Simulation summary

hexagonal AgY (P63/mmc, no. 194)
functional: DFT-PBEsol
remark: doubtful
mean Fermi velocity: 3.903 10⁵ m/s

orthorhombic ordered Fe2As0.5P0.5 (Imma, no. 74)
functional: hybrid DFT (HSE06)
remark: not the ground state; doubtful: it relaxed to a cell whose proportions differ from the given one's by over 8%
net moment: 2.1 μB/atom

monoclinic RaS2 (C2/c, no. 15)
functional: HISS
volume: 32 Å³/atom

ZnTiO3 (Cmc21)
functional: HISS
remark: doubtful: it includes the strain energy of another functional's geometry
energy relative to the R-3 structure: 58.80 meV/atom

trigonal AgAlCu (P-3m1, no. 164)
functional: DFT-PBEsol
density of states within about 0.2 eV of the Fermi level: 0.225 states/eV per atom
elastic constant C11: 207.1 GPa
elastic constant C12: 109.7 GPa
elastic constant C13: 75.64 GPa
elastic constant C33: 236.1 GPa
elastic constant C44: 26.89 GPa

orthorhombic ordered Pd3In1.5Ga0.5Hf (Cmmm, no. 65)
functional: PBEsol+DMFT
largest lasting moment of a d shell in the paramagnet: 0.012 μB
largest instantaneous moment of a d shell: 0.760 μB
mass enhancement of the quasiparticles: 1.010

rhombohedral Cu3Se3TaTe (R3m, no. 160)
functional: AM05+U
mean electron mass: 0.98 m_e

cubic AlFeNiTa (F-43m, no. 216)
functional: DFT (r2SCAN)
energy of formation: -0.4 eV/atom

K2NiF4-type Ca2SiO4 (I4/mmm)
functional: M06-SX
theoretical band gap: 6.5 eV

hexagonal RbScTe2 (P63/mmc, no. 194), on the lattice of RbYTe2
functional: hybrid DFT (HSE06)
theoretical band gap: 2.0 eV

bixbyite-type Al2O3
functional: SevenNet-l3i5 (machine-learned potential)
volume: 9 Å³/atom
expt.: Al2O3 (R-3c): volume = 8.47 Å³/atom (diffraction)

SnO2 (Pnma)
functional: hybrid DFT (HSE06)
theoretical band gap: 3.3 eV
expt.: SnO2 (tetragonal, P42/mnm): band gap = 3.6 eV

trigonal Al3GaIn2N6 (P3m1, no. 156)
functional: PET-OMat-S (machine-learned potential)
remark: without LO-TO splitting
top optical phonon: 789 cm-1

monoclinic Al4AsNP2 (Pm, no. 6)
functional: DFT (r2SCAN)
theoretical band gap: 0.2 eV

Sn3S2Se2Te2 (P3m1)
functional: vdW-DF3-opt1
volume: 26 Å³/atom

rhombohedral ordered HgS0.4Se0.4Te0.2 (R3m, no. 160)
functional: DFT (r2SCAN)
lowest optical phonon at the zone centre (negative if imaginary): 13.64 cm⁻¹

tetragonal Mg3S4Sn (P4/mmm, no. 123), +3.6% shear strain between [100] and [001]
functional: r²SCAN-L
density of states within about 0.2 eV of the Fermi level: 0.019 states/eV per atom
energy relative to the unstrained cell: 2.989 meV/atom
shear stress: 1.364 GPa

tetragonal Pt5RhY2Zr4 (I4/mmm, no. 139)
functional: DFT-PBEsol
remark: doubtful: the cell and its end members may not have kept one structure
energy of mixing from YZr2Rh3 and YZr2Pt3 in the P4/mmm structure: -8.578 meV/atom

hexagonal N3TiW2 (P63mc, no. 186)
functional: PBEsol+DMFT
largest lasting moment of a d shell in the paramagnet: 0.070 μB
largest instantaneous moment of a d shell: 1.365 μB
mass enhancement of the quasiparticles: 1.020

orthorhombic As2Ga3P (Imm2, no. 44)
functional: BLYP+D3(BJ)
volume: 22 Å³/atom

tetragonal ordered Si2.5Ge0.5C2 (I-4m2, no. 119)
functional: hybrid DFT (HSE06)
theoretical band gap: 0.0 eV

ReAlSn (I4mm)
functional: hybrid DFT (HSE06)
theoretical band gap: 1.0 eV

rhombohedral B2S6SnTi (R-3, no. 148), +0.5% biaxial strain in the (0001) plane
functional: PET-OMat-S (machine-learned potential)
volume: 20 Å³/atom

Mg2Cd2SSe3 (P3m1), -1% biaxial strain in the (11-20) plane
functional: DFT-PBEsol
lowest optical phonon at the zone centre (negative if imaginary): 29.68 cm⁻¹

orthorhombic AsNb5P5Ta (Imm2, no. 44)
functional: r²SCAN+SOC
remark: doubtful: it includes the strain energy of another functional's geometry
energy of formation: -1.0 eV/atom

tetragonal CMgScZr2 (P4/mmm, no. 123)
functional: DFT-PBEsol
density of states within about 0.2 eV of the Fermi level: 0.638 states/eV per atom
shear modulus (Hill average): 81.66 GPa
Young's modulus (Hill average): 197.4 GPa
elastic constant C11: 261.8 GPa
elastic constant C12: 50.65 GPa
elastic constant C13: 47.19 GPa

Cd4MgSe5 (R-3m)
functional: DFT-PBEsol
bulk modulus: 70 GPa

rhombohedral ordered Ga0.4Al0.6P0.2Sb0.8 (R3m, no. 160), +1.5% shear strain between [0001] and [11-20]
functional: MACE-MPA-0 (machine-learned potential)
energy relative to the unstrained cell: 0.457 meV/atom
shear stress: 0.352 GPa

triclinic CdMg2O6Zn3 (P1, no. 1)
functional: DFT (r2SCAN)
energy of formation: -1.9 eV/atom

cubic Co3InN (Pm-3m, no. 221)
functional: hybrid DFT (HSE06)
remark: doubtful
volume: 11 Å³/atom

tetragonal CuNiRu (I4mm, no. 107)
functional: LDA (VWN)
density of states within about 0.2 eV of the Fermi level: 1.236 states/eV per atom
mean Fermi velocity: 2.838 10⁵ m/s

tetragonal Mg2PdPt (I4/mmm, no. 139)
functional: SCAN+rVV10
volume: 15 Å³/atom